First-principles data

Crystal; Space group; Case; experiment; Theory; Bulk modulus [GPa]
BeMnO3; R-3c; -; -; r2SCAN+U; 239
BaMg₂Cu₂; I4/mmm; -; -; PBE; 37
BaRu₅P₃; Cmcm; -; -; PBE; 173
Os₃IrAlSi₃; R3; spin-restricted; -; r2SCAN+rVV10; 234
copper zinc tin sulphide; I-4; -; bulk modulus 74 GPa (ordered kesterite, 300 K, high-pressure powder XRD); r2SCAN+rVV10; 81
half-Heusler GdPtSb; -; -; -; r2SCAN; 104
CsVI₃; P6₃/mmc; -; -; r2SCAN+rVV10; 17
gamma-InSe; R3m; -; bulk modulus 24 GPa (γ, single crystal, single-crystal XRD); r2SCAN; 19
FeNiAl₂Si; P3m1; -; -; r2SCAN; 151
HfTi2N3Cl3; Aea2; -; -; r2SCAN+rVV10; 44
CrAlSi; P3₂12; spin-restricted; -; r2SCAN; 179
PdF2; Immm; -; -; r2SCAN; 71
KIrIn5; P4/mmm; -; -; r2SCAN; 50
ThPaC₂; I4₁/amd; -; -; r2SCAN; 158
Cr₃HC₂O₂; P-6m2; -; -; PBE; 229
Pd2Au2Sn5Bi3; P1; no spin; -; r2SCAN; 74